DFT results

With rVV10, we obtain for Sn substituting for Sb (site 4 of 6) in BiInSb6Te12 (P1) (1 in 12) a calculated gap between filled and empty levels of 0.000 eV.

With DFT-r2SCAN, we obtain for the (110) surface of HgSe (Pmn21) (7.8 Å film) a calculated band gap of 1.1 eV. Measurements on bulk HgSe (F-43m) find a band gap of 0.0 eV (zero-gap material).

With DFT-r2SCAN, we obtain for AlB2-type HfB2 (P6/mmm, No. 191) a density of states within about 0.4 eV of the Fermi level of 0.085 states/eV per atom.

With DFT-PBEsol, we obtain for the (110) face of tetragonal Zr4CrZn3 (P4/mmm, No. 123) (6.9 Å film) a mean distance to the nearest neighbour of 2.760 Å, a distance between the film's outermost nuclei of 4.714 Å and a shortest distance between two atoms of 2.630 Å.

With DD-RSH-CAM, we obtain for tin at the molybdenum position (Sn_Mo) (site 1 of 2) in beta′-MoO3 (1 in 8) a calculated widest gap near the Fermi level of 2.178 eV and a calculated gap between filled and empty levels of 0.000 eV. In the lab, undoped MoO3 (Pnma) shows a band gap of 2.8 eV (powder, diffuse reflectance).

Calculations on orthorhombic Ta3W2Mo3 (Immm, No. 71) with EAM (force field) yield a volume of 17 Å³/atom.

Calculations on the (11-20) face of trigonal La6RhCo2 (P-31m, No. 162) (10.4 Å film) with DFT-HSE06 yield a calculated band gap of 0.0 eV.

Calculations on the (11-20) surface of CaNbB4 (P6/mmm) (6.2 Å film) with DFT-r2SCAN yield a calculated band gap of 0.0 eV.

Calculations on the (100) face of tetragonal CeS2 (P4/nmm, No. 129) (8.0 Å film) with DFT-HSE06 yield a calculated band gap of 1.0 eV.

Calculations on the (001) surface of YVO3 (Pnma) (5.2 Å film) with DFT-r2SCAN yield a net magnetic moment of 0.4 μB/atom.

Calculations on the (101) surface of La2Rh2Pd (P4/mbm) (6.9 Å film) with r2SCAN+SOC (remark: doubtful: it includes the strain energy of another functional's geometry) yield a surface energy of 1.0 J/m2.

Calculations on tetragonal TaNbNi8Al2 (P-4m2, No. 115) with DFT-PBEsol yield a calculated band gap of 0.0 eV.

Calculations on ScPdGa (P-6m2) with MACE-MPA-0 (machine-learned potential) yield a lowest optical phonon at the zone centre (negative if imaginary) of 80.44 cm⁻¹.

With SOGGA, we obtain for tetragonal Ti8NiIrCo2 (I4/mmm, No. 139) (remark: doubtful: it includes the strain energy of another functional's geometry) an energy of mixing from Ti4IrCo and Ti4NiCo in the P4/mmm structure of -5.856 meV/atom.

Calculations on rhombohedral Zr8Ga4BC3 (R-3m, No. 166) with DFT-HSE06 yield a density of states within about 0.4 eV of the Fermi level of 0.336 states/eV per atom.

Calculations on orthorhombic Sr2HgP2 (Cmc21, No. 36) with DFT (LDA) yield a calculated widest gap near the Fermi level of 0.302 eV and a calculated gap between filled and empty levels of 0.302 eV.

With r2SCAN+SOC, we obtain for a neutral vacant iridium site (Va_Ir) in tetragonal Ir2RhAl3 (P4/mmm, No. 123) (24-atom cell, from the pure elements) a formation energy of 1.9 eV.

With r2SCAN+rVV10, we obtain for hexagonal ScPtNiGa (P63mc, No. 186) a calculated band gap of 0.0 eV.

With DFT-HSE06, we obtain for a neutral vacant aluminum site (Va_Al) (site 5 of 6) in trigonal Ga2Al6N7P (P3m1, No. 156) (48-atom cell) a density of states within about 0.4 eV of the Fermi level of 0.062 states/eV per atom.

Calculations on K substituting for Sr (next to 4 Ag and 3 Ga) in Sr2AgGa (Amm2) (1 in 12) with DFT-PBEsol yield a substitution energy of 0.9 eV.

With DFT-HSE06, we obtain for orthorhombic Ag3BrI2 (Imm2, No. 44) a mean electron effective mass of 0.23 m_e.

Calculations on the (10-10) face of trigonal In3Sb2 (P-3m1, No. 164) (4.2 Å film) with DFT (LDA) (remark: doubtful: it includes the strain energy of another functional's geometry) yield a surface energy of 0.7 J/m2.

Calculations on Ga2AlNAs2 (Cm) with DFT-r2SCAN yield a formation energy of -0.5 eV/atom.

Calculations on radium at the cesium position (Ra_Cs) in cubic Cs2KMoF6 (Fm-3m, No. 225) (1 in 6) with DFT-HSE06 (remark: doubtful: the cell's symmetry or starting geometry may have kept it from a lower structure) yield a calculated widest gap near the Fermi level of 2.498 eV and a calculated gap between filled and empty levels of 0.000 eV.